DFT results

15R-ZnS (R3m) by Stillinger-Weber (force field) → volume per atom 19.7 Å^3/atom [measured: volume 19.85 Å³/atom (15-layer polytype, diffraction)]
BeZnSeTe (P3m1, #156), +3% biaxial strain in the (0001) plane by DFT-PBEsol → unit cell dimension a 4.075 Å, lattice constant c 6.489 Å, density 4.999 g/cm^3, ⟨dNN⟩ 2.430 Å, shortest Te–neighbor distance in the first coordination shell 2.432 Å, maximum first-shell bond length around tellurium 2.568 Å
PdNi3Ge4 (P21/m) by WC → average DOS within approximately ±0.4 eV of the Fermi level 0.338 states/eV per atom
Hf2TiC2O (I4/mmm, #139) by DFT-PBEsol → average DOS within approximately ±0.2 eV of the Fermi level 0.325 states/eV per atom
Au2PdIn (Pmmm, #47) by DFT-PBEsol → minimum optical phonon frequency ω_min at the Γ point (imaginary modes negative) 74.66 cm-1
Fe6GaSn (P-6m2, #187), spins alternating (0001) planes by DFT (LDA) → average DOS within approximately ±0.2 eV of the Fermi level 1.247 states/eV per atom, spin polarisation in the vicinity of the Fermi level 1.75 %, max. atomic spin moment ms 1.774 μ_B
ZrNb3C2N2 (Pm, #6) by MACE-MPA-0 (machine-learned potential) → incompressibility 291 GPa
HgSTe4 (Pmmn, #59), at 3 GPa by DFT-PBEsol → volume per atom 26.2 Å^3/atom
TlCuAl2O4 (P-6m2) by DFT-PBE → magnetic moment per atom 0.02 Bohr magnetons per atom
CoPd (R-3m, #166), -1.5% uniaxial strain along [0001], other dimensions held by RPBE → average DOS within approximately ±0.2 eV of the Fermi level 1.067 states/eV per atom, ⟨vF⟩ 3.574 10⁵ m/s, spin polarisation in the vicinity of the Fermi level -75.30 %, max. atomic spin moment ms 1.892 μ_B [measured: unstrained CoPd (phase not stated): ordered moment 2 μB (for Co, neutron diffraction)]
zirconium(IV) telluride (P-3m1, #164) by PBE+D3(BJ) → minimum optical phonon frequency ω_min at the Γ point (imaginary modes negative) 100.8 cm-1
In2Ga (Cmmm) by DFT (LDA) → average DOS within approximately ±0.4 eV of the Fermi level 0.412 states/eV per atom, total energy with respect to the Fmmm-ordered phase 12.28 meV/atom
MgCdWGeO6 (R3, #146) by PET-OMat-S (machine-learned potential) (remark: without LO-TO splitting) → highest-frequency Γ mode without LO–TO splitting 789 cm-1
CdZnS2 (R3m, #160) by DFT-PBE → formation energy -0.69 eV atom⁻¹
PdNi3Al4 (P4/mmm) by DFT-PBEsol → average DOS within approximately ±0.2 eV of the Fermi level 0.389 states/eV per atom
Nb3B4 (Immm), -3% biaxial strain in the (001) plane by DFT-PBE → maximum first-shell bond length around niobium 2.652 Å, out-of-plane strain normal to (001) 1.905 %